According to r2SCAN, CuGaSiO4 (Imma) has a volume of 10 Å³/atom.
According to r2SCAN, SrYIr4 (F-43m) has a volume of 18 Å³/atom.
At the MACE-MPA-0 (machine-learned potential) level, CaMgCu (P4/nmm) shows a volume of 24 Å³/atom.
At the BEEF-vdW level, Y2HfN2 (C2/m) shows a volume of 17 Å³/atom.
According to PET-OMAD-S (machine-learned potential), Sn3Ge3C2 (R3m) has a volume of 19 Å³/atom.
At the optB88-vdW level, Ti2TaGe3 (P2/m) shows a volume of 17 Å³/atom.
At the HSE06 level, Be2Zn2TeS3 (Cm) shows a volume of 19 Å³/atom.
According to rVV10, NaAlO2 (I-42d) has a volume of 12 Å³/atom.
According to r2SCAN+rVV10, SrAgGe3 (I4mm) has a volume of 22 Å³/atom.
At the MACE-MPA-0 (machine-learned potential) level, HfTiMnRh (P4mm) shows a volume of 15 Å³/atom.
According to PBEsol, Ba2TiSnS6 (Fm-3m) has a volume of 23 Å³/atom.
According to PET-OMAD-S (machine-learned potential), MgHgS2 (I4_1/amd) has a volume of 19 Å³/atom.
At the rVV10 level, PtAg5 (P-6m2) shows a volume of 18 Å³/atom.
According to HSE06, NbMo2Ir (Ama2) has a volume of 16 Å³/atom.
At the r2SCAN level, BeZnSeTe (R3m) (ε_[1-100] = +3%, uniaxial) shows a volume of 23 Å³/atom.
At the AM05 level, Nb3In (Pm-3n) (at p = 3 GPa) shows a volume of 18 Å³/atom. As measured, Nb3In (Pm-3n) at ambient pressure has a volume of 18.64 Å³/atom (diffraction).
At the HSE12s level, WNi3 (R-3m) (remark: doubtful) shows a volume of 13 Å³/atom.
At the r2SCAN level, V2Mn3Al (Cmmm) (remark: doubtful) shows a volume of 14 Å³/atom.
At the LDA level, orthorhombic indium monosulfide (Pnnm) shows a volume of 22 Å³/atom. Experiment gives it a volume of 23.29 Å³/atom (diffraction).
According to PET-OMat-S (machine-learned potential), Ag3TaSSe3 (R3m) (biaxial ε_∥ = -0.75%, (0001) plane) has a volume of 30 Å³/atom.
At the r2SCAN level, Pb2Ge7Si (Cm) shows a volume of 26 Å³/atom.
At the LDA level, MgZn3Te2SSe (Amm2) shows a volume of 25 Å³/atom.
At the PBEsol level, Ti3TaAl2C2 (P3m1) shows a volume of 14 Å³/atom.
At the BLYP level, K2PbHfTe4 (P2/m) shows a volume of 38 Å³/atom.